compound  symmetry  system  method  cell volume per atom [Å³ per atom]  lab value
ordered PtSn$_{0.5}$Ge$_{0.5}$Se  P2$_{1}$  -  MACE-MPA-0 (machine-learned potential)  20  -
CrB-type TaB  -  +0.5% biaxial strain in the (001) plane  PBEsol  11  unstrained TaB (Cmcm): volume 11.21 Å³/atom (diffraction)